formula & symmetry & case & functional & result & measured \\
\hline
IrTe2 & P-3m1 & - & PBE+D3(BJ) & density of states within about 0.4 eV of the Fermi energy 0.530 states/eV per atom & - \\
Cu2Sb-type MnAlGe & - & - & PBEsol & atomic volume 14.5 A^3/atom & volume = 15.15 Å³/atom (diffraction) \\
MgGeAs$_{2}$ & Pna2$_{1}$ & - & HSE06@PBE & theoretical min. direct gap 1.516 eV & - \\
Cu$_{2}$AgTeS$_{3}$Cl & Cm & - & PBE+D3(BJ) & atomic volume 20.9 A^3/atom & - \\
(010) Cd$_{2}$Hg$_{3}$Se$_{2}$Te$_{3}$ surface & Cm & 4.6 Å film & PBE & electron affinity χ 3.87 eV & - \\
ordered Ba$_{0.25}$Sr$_{0.75}$ & Fm$\bar{3}$m & neutral barium self-interstitial (Ba$_\text{i}$), 32-atom cell, Ba-rich & r2SCAN & ΔE$_{f}$ 1.32 eV & - \\
AgIn$_{3}$ & P6$_{3}$/mmc & nickel substitutional on silver (NiAg), 1 in 6 & PET-OMat-S (machine-learned potential) & ΔE$_{sub}$ 0.35 eV & - \\
Al2GaInO6 & R3 & - & revPBE & theoretical band gap 2.96 eV & - \\
(110) half-Heusler NiMnSb surface & - & 4.1 Å film & LDA & density of states within about 0.2 eV of the Fermi energy 0.623 states/eV per atom; largest single-site spin moment (m$_{max}$) 3.916 Bohr magnetons & - \\
Sb$_{2}$O$_{3}$ & Pccn & - & PBEsol & a-axis lattice constant 4.904 Å; b 12.26 Å; c-axis lattice parameter 5.381 Å; mass density 5.984 g/cm^3; mean distance to the closest neighbouring atom 2.021 Å; min. internuclear distance 2.010 Å & a = 4.917, b = 12.478, c = 5.414 Å (valentinite (orthorhombic), 300 K, powder XRD full-profile refinement, on the paper's own axes), density = 5.67 g/cm³ (valentinite, listed as specific gravity) \\
ordered Ge$_{0.125}$Si$_{0.875}$ & Pm & phosphorus substitutional on silicon (PSi) (site 4 of 7), 7.14% P & WC & theoretical occupied-unoccupied gap 0.000 eV & - \\
(100) Fe$_{5}$Ni$_{2}$ surface & C2/m & 12.2 Å film & r2SCAN & density of states within about 0.2 eV of the Fermi energy 0.800 states/eV per atom; spin polarization near E$_{F}$ -64.33 %; largest single-site spin moment (m$_{max}$) 2.909 Bohr magnetons & - \\